Calculated properties

Within GGA-PBEsol, MoV2Ti in #225 is found to have a B0 of 193 GPa.
hexabromodisilane in #148 was studied in GW (G0W0@HSE06), where its theoretical energy gap equals 7.14 eV.
InCdAsS in #160 was studied in DFT-LDA (remark: doubtful: it includes the strain energy of another functional's geometry), where its E_f equals -0.41 eV per atom.
Within MACE-MPA-0 (machine-learned potential), Ca2RbCsSb2 in #99 is found to have an E_f of -0.82 eV per atom.
CoTe5 in #10 was studied in r²SCAN (remark: doubtful), where its average DOS within approximately ±0.2 eV of the Fermi level equals 0.467 states/eV per atom.
dihafnium silicide in #140 (ε_biax = +2.4% in the (001) plane) was studied in GGA-PBEsol, where its lowest q = 0 optical phonon frequency ν_opt (minus sign if imaginary) equals 103.2 1/cm.
Within GGA-PBEsol, Zn3MgSTe2Se in #25 is found to have a volume per atom of 25.2 Å³ per atom.
Within GGA-PBEsol, antiperovskite rubidium auride oxide is found to have a lowest q = 0 optical phonon frequency ν_opt (minus sign if imaginary) of 26.16 1/cm.
MoV2Si in #131 was studied in r²SCAN, where its average DOS within approximately ±0.2 eV of the Fermi level equals 0.618 states/eV per atom.
FeCsF6 in #166 was studied in HSE, where its density equals 3.423 g/cm³, its average nearest-neighbor distance ⟨dNN⟩ equals 1.925 angstrom, its lattice constant a equals 7.971 angstrom, its cell length c equals 8.007 angstrom and its average Fe-site bond length (6 nearest neighbors) equals 1.743 angstrom.
Within SCAN+rVV10, TiIn2F6 in #12 (remark: doubtful: it includes the strain energy of another functional's geometry) is found to have an E_f of -2.92 eV per atom.
Within DFT-LDA, tetragonal silicon disulfide in #122 (ε_biax = -0.8% in the (110) plane) is found to have a volume per atom of 20.3 Å³ per atom. As measured, unstrained SiS2 (I-42d) has a volume of 21.34 Å³/atom (diffraction).
GaSc7N8 in #65 (lattice fixed to that of Sc7InN8) was studied in DSH, where its theoretical direct gap Eg,dir equals 1.603 eV.
Ba2SrCu6Al3 in C2/m was studied in HISS+SOC, where its volume per atom equals 22.9 Å³ per atom.
Ga2SiS in #122 (under uniaxial strain of -1% in the [100] direction) was studied in DD-RSH-CAM (remark: doubtful: the step to a band edge, which was taken from another method's bands, may not hold here), where its theoretical energy gap equals 2.09 eV.
Within r²SCAN, ZnPd2MgLa in #119 is found to have a phonon resistivity ρph perpendicular to c at T = 300 K of 16.37 μΩ-cm, an e-ph resistivity at 300 K (I ∥ c) of 20.26 μΩ-cm, a dimensionless electron–phonon coupling λel-ph of 0.362 and an electron mean free path at 300 K of 8.472 nm.
Within AM05, ZnCdRbCsF6 in #216 is found to have a theoretical energy gap of 3.34 eV.
Within GGA-PBEsol, Sn2Sc6SiTe3 in #12 (under an applied pressure of 1.5 GPa) is found to have an average DOS within approximately ±0.4 eV of the Fermi level of 0.344 states/eV per atom.
Within GGA-PBEsol, gamma titanium aluminide is found to have an average DOS within approximately ±0.4 eV of the Fermi level of 0.900 states/eV per atom.
Within r²SCAN, GaRu3NbTi in #38 (under uniaxial strain of +3% in the [001] direction) is found to have a d_max from Nb to its first coordination shell of 3.180 angstrom and an average lateral strain of -0.853 %.
Within PBEsol+SOC, AlCuRh2 in #123 is found to have an average DOS within approximately ±0.2 eV of the Fermi level of 0.997 states/eV per atom.
Within GGA-PBEsol, lithium platinate in #12 (under an applied pressure of 10 GPa) (remark: without LO-TO splitting) is found to have a highest phonon wavenumber at q = 0 (without LO–TO splitting) of 628 1/cm.
InCdPSe in #160 was studied in GGA-PBEsol, where its volume per atom equals 26.7 Å³ per atom.
Ba2LuSbO6 in Fm-3m was studied in revTPSS, where its theoretical direct gap Eg,dir equals 3.782 eV.
HfLiNO in #59 was studied in AM05, where its theoretical direct gap Eg,dir equals 1.941 eV.
In2PtRhTi2 in #187 was studied in GGA-PBEsol, where its average DOS within approximately ±0.2 eV of the Fermi level equals 0.538 states/eV per atom, its polycrystalline shear modulus in the Voigt-Reuss-Hill approximation equals 42.78 GPa, its Young's modulus (Voigt–Reuss–Hill average) equals 117.8 GPa, its elastic stiffness coefficient c11 equals 259.1 GPa, its elastic stiffness coefficient c12 equals 162.2 GPa and its elastic stiffness coefficient c13 equals 79.44 GPa.
CdAl2Te2Se2 in C2 was studied in PET-OMat-S (machine-learned potential), where its volume per atom equals 30.3 Å³ per atom.
Within HSE, Li2GeMoN4 in #82 (ε_biax = -1% in the (001) plane) is found to have a lattice constant a of 4.640 angstrom, a cell length c of 8.669 angstrom, a density of 4.244 g/cm³, an average nearest-neighbor distance ⟨dNN⟩ of 1.907 angstrom, a shortest bond length from Ge to its first coordination sphere of 1.847 angstrom and a d_max from Ge to its first coordination shell of 1.847 angstrom.
Within r²SCAN, Au2ScMg in #194 is found to have a phonon resistivity ρph perpendicular to c at T = 300 K of 22.55 μΩ-cm, an e-ph resistivity at 300 K (I ∥ c) of 28.90 μΩ-cm, a dimensionless electron–phonon coupling λel-ph of 0.378 and an electron mean free path at 300 K of 5.889 nm.
YRb2SbTe4 in #10 was studied in r²SCAN (remark: without LO-TO splitting), where its highest phonon wavenumber at q = 0 (without LO–TO splitting) equals 169 1/cm.
SnTiZrS6 in #156 (under uniaxial strain of +2% in the [11-20] direction) was studied in TPSSh, where its theoretical direct gap Eg,dir equals 1.084 eV.
Within rVV10, Mn3LiS4F2 in #164 (under uniaxial strain of +1% in the [11-20] direction) is found to have a volume per atom of 16.1 Å³ per atom.